Within DFT-PBE, Ti2MoAl in Fm-3m is found to have a density of states N(E) averaged over approximately EF ± 0.2 eV of 0.714 states/eV per atom and an avg. Fermi velocity vF of 3.094 10⁵ m/s. Within optB88-vdW, 2H-WSSe (biaxially strained by +2% in the (0001) plane) is found to have an effective mass of electrons of 0.50 m_0. Hf2ZrGeO8 in P2/m was studied in SevenNet-0 (machine-learned potential), where its formation enthalpy equals -3.00 eV/atom. MnB2VO6 in R-3 (+3.38% shear strain between [11-20] and [1-100]) was studied in LAK, where its total magnetic moment per atom equals 0.60 μ_B/atom. Within GFN1-xTB (tight binding), ReMo3S8 in Imm2, #44 (sheared by +3.6% between the [001] and [010] axes) is found to have a computed band gap of 0.00 eV. CuScPCl in R3m was studied in vdW-DF, where its avg. Fermi velocity vF equals 1.916 10⁵ m/s and its maximum site-projected spin moment equals 0.001 μ_B. Within PBE+D3(BJ), ordered W0.5Mo0.5Te2 in Cm, #8 (under 3 GPa) is found to have a frequency of the lowest Γ-point optical mode (negative values denote imaginary frequencies) of 73.81 cm⁻¹. ordered Cd0.5Hg0.5I2 in C2/m, #12 was studied in DFT (LDA), where its Voigt–Reuss–Hill shear modulus equals 11.10 GPa, its modulus of elasticity (Hill average) equals 28.93 GPa and its νH equals 0.303. Within DFT-PBEsol, BiRuO3 in R3c (+1% biaxial strain in the (0001) plane) is found to have an out-of-plane strain normal to (0001) of -1.063 %. ordered NbW0.5Mo0.5S4 in Cm, #8 (biaxially strained by -2.4% in the (100) plane) was studied in PBE+D3(BJ) (remark: doubtful), where its density of states N(E) averaged over approximately EF ± 0.4 eV equals 0.440 states/eV per atom. Experiment gives Mg0.25Zn0.75O (alloy, P63mc) a band gap of 3.83 eV (film, optical absorption). ordered Mg0.25Zn0.75O in P3m1, #156 (ε_[0001] = +2%, uniaxial) was studied in GW (G0W0@PBE), where its computed minimum direct band gap equals 2.460 eV. CoNi2 in Fm-3m was studied in optB86b-vdW, where its total magnetic moment per atom equals 1.04 μ_B/atom. Within PET-OMat-S (machine-learned potential), In2AsSb in Pmn21 is found to have a Voigt–Reuss–Hill shear modulus of 22.02 GPa, a modulus of elasticity (Hill average) of 56.28 GPa, a νH of 0.278, a calculated Vickers hardness (empirical relation) of 3.325 GPa, an isotropic aggregate VP of 3.651 km/s and an aggregate shear-wave velocity VS of 2.025 km/s. SnZnCu2O4 in P4mm, #99 (under 1 GPa) was studied in r2SCAN+D3(BJ), where its lattice constant a equals 3.819 Å, its unit-cell edge length c equals 7.256 Å, its mass density equals 5.888 g/cm3, its mean distance to the closest neighbouring atom equals 1.978 Å, its minimum distance from Zn to its nearest neighbors equals 1.978 Å and its distance from Zn to its farthest first-shell neighbor equals 1.978 Å. Co3BiF12 in Im-3m, #229 was studied in PBE+U, where its formation enthalpy equals -2.28 eV/atom. Sn2CS in P63/mmc, #194 was studied in PET-OMAD-S (machine-learned potential), where its elastic stiffness constant C44 equals 48.41 GPa, its νH equals 0.266, its isotropic aggregate VP equals 4.904 km/s, its aggregate shear-wave velocity VS equals 2.768 km/s and its Debye temperature from elastic wave velocities equals 351.9 K.